Simulation summary

At the PET-OMat-S+D3(BJ) (machine-learned potential) level, HgZn₂S₃ (space group No. 186) shows a cell volume per atom of 21.5 Å3/atom.
At the PET-OMat-S+D3(BJ) (machine-learned potential) level, Hf2ZrS2Se4 (space group C2/m) (-2% biaxial strain in the (001) plane) shows a cell volume per atom of 22.9 Å3/atom.
Experiment gives SnSe2 (P-3m1) a volume of 25.73 Å³/atom (diffraction). At the HSE06+D3 level, 1T-SnSe₂ shows a cell volume per atom of 26.7 Å3/atom.
According to DFT-PBEsol, Al4Sb3As (space group R-3m) has a cell volume per atom of 21.7 Å3/atom.
According to DFT-r2SCAN, CuAgGaAlO4 (space group I-4) has a cell volume per atom of 12.2 Å3/atom.
According to DFT-r2SCAN, SrCaCuGa (space group Amm2) has a cell volume per atom of 27.7 Å3/atom.
When unstrained Ga2O3 (C2/m) is measured, the volume is 10.44 Å³/atom (273 K, diffraction). According to MACE-MPA-0 (machine-learned potential), Ga₂O₃ (space group No. 60) ([001] axis strained uniaxially by -2%) has a cell volume per atom of 9.6 Å3/atom.
At the r2SCAN+D3(BJ)-ATM level, HfSnS₂Se₂ (space group No. 8) ([001] axis strained uniaxially by -1.5%) shows a cell volume per atom of 24.6 Å3/atom.